FrGaP (space group Immm, no. 71), silicon atom occupying a phosphorus lattice site (Si_{P}), 10% Si | r²SCAN | lattice constant a: 3.906 angstrom | b-axis length: 9.680 angstrom | cell parameter along the c axis: 11.04 angstrom | mean distance between the dopant and its 2 nearest neighbours: 2.332 angstrom | relative change in volume per atom: 0.794 %
Cs4SSe (space group R-3m, no. 166), nitrogen atom occupying a sulfur lattice site (N_{S}), 1 in 4 | r²SCAN | lattice constant a: 5.900 angstrom | cell parameter along the c axis: 27.76 angstrom | mean distance between the dopant and its 8 nearest neighbours: 3.415 angstrom | relative change in volume per atom: -2.476 %
Y2Cu3Zn4Al (space group P-4m2, no. 115) | r²SCAN (remark: doubtful: the k-mesh, or the interpolation on it, may be too coarse) | lattice constant a: 3.953 angstrom | cell parameter along the c axis: 10.87 angstrom
Ge2N2O (space group Cm, no. 8), tungsten atom occupying a germanium lattice site (W_{Ge}), 1 in 12 | HSE | lattice constant a: 5.825 angstrom | b-axis length: 9.492 angstrom | cell parameter along the c axis: 5.159 angstrom | mean distance between the dopant and its 4 nearest neighbours: 1.941 angstrom | relative change in volume per atom: 2.630 %
Ta2Pt9In (space group P4/mmm, no. 123), zirconium atom occupying a tantalum lattice site (Zr_{Ta}), 1 in 4 | r²SCAN | lattice constant a: 3.994 angstrom | cell parameter along the c axis: 11.99 angstrom | mean distance between the dopant and its 12 nearest neighbours: 2.824 angstrom | relative change in volume per atom: 0.586 %
HfFePd6 (space group P63/mmc, no. 194), gold atom occupying a palladium lattice site (Au_{Pd}) (site 2 of 2), 1 in 24 | r²SCAN | lattice constant a: 5.586 angstrom | cell parameter along the c axis: 9.043 angstrom | mean distance between the dopant and its 12 nearest neighbours: 2.802 angstrom | relative change in volume per atom: 0.515 %
V3Ga2N (space group P4132), P substituting for N, 1 in 4 | r²SCAN | lattice constant a: 6.668 angstrom | mean distance between the dopant and its 6 nearest neighbours: 2.292 angstrom | relative change in volume per atom: 5.170 %
GeSiC (space group I-4m2, no. 119), phosphorus atom occupying a silicon lattice site (P_{Si}), 1 in 10 | r²SCAN | lattice constant a: 3.378 angstrom | cell parameter along the c axis: 14.64 angstrom | mean distance between the dopant and its 2 nearest neighbours: 1.927 angstrom | relative change in volume per atom: -0.410 %
TiPdSi (space group Pnma) | r²SCAN | lattice constant a: 6.337 angstrom | b-axis length: 3.767 angstrom | cell parameter along the c axis: 7.388 angstrom | ρ_calc: 6.868 g/cm³ | mean NN distance: 2.482 angstrom | min. internuclear distance: 2.407 angstrom; vs experimental value: a = 6.324, b = 3.779, c = 7.394 Å (quoted from experiment, on the paper's own axes)
Rb2TiBr6 (space group Fm-3m) | HSE | lattice constant a: 10.68 angstrom | ρ_calc: 3.805 g/cm³ | mean NN distance: 2.789 angstrom | average nearest-neighbor distance for bromine atoms: 2.506 angstrom; vs experimental value: a = 10.46 Å (K2PtCl6 type, X-ray powder diffraction)
In2AlPSb2 (space group I-4m2, no. 119) | r²SCAN | lattice constant a: 4.383 angstrom | cell parameter along the c axis: 18.68 angstrom
InTaOBr4 (space group C2, no. 5) | rVV10 | lattice constant a: 13.14 angstrom | b-axis length: 3.898 angstrom | cell parameter along the c axis: 7.801 angstrom | ρ_calc: 5.514 g/cm³ | mean NN distance: 2.507 angstrom | conventional-cell β: 107.9 °
Cu2Al2SSe3 (space group C2, no. 5), cobalt atom occupying a copper lattice site (Co_{Cu}), 12.5% Co | HSE | lattice constant a: 12.17 angstrom | b-axis length: 5.582 angstrom | cell parameter along the c axis: 5.555 angstrom | mean distance between the dopant and its 4 nearest neighbours: 2.431 angstrom | relative change in volume per atom: 0.105 %
PtPd2Ni4 (space group R3m, no. 160), copper atom occupying a nickel lattice site (Cu_{Ni}) (next to 6 Ni, 3 Pd and 3 Pt), 6.25% Cu | GGA-PBEsol | lattice constant a: 2.643 angstrom | cell parameter along the c axis: 43.56 angstrom | mean distance between the dopant and its 12 nearest neighbours: 2.627 angstrom | relative change in volume per atom: 0.166 %
GeSiO4 (space group Cm, no. 8) | r²SCAN | lattice constant a: 9.830 angstrom | b-axis length: 10.35 angstrom | cell parameter along the c axis: 5.088 angstrom | conventional-cell β: 120.6 °
Ga2NAs (space group Pm, no. 6), phosphorus atom occupying a nitrogen lattice site (P_{N}) (site 3 of 3), 1 in 6 | r²SCAN | lattice constant a: 6.488 angstrom | b-axis length: 3.633 angstrom | cell parameter along the c axis: 8.914 angstrom | mean distance between the dopant and its 4 nearest neighbours: 2.369 angstrom | relative change in volume per atom: 5.643 %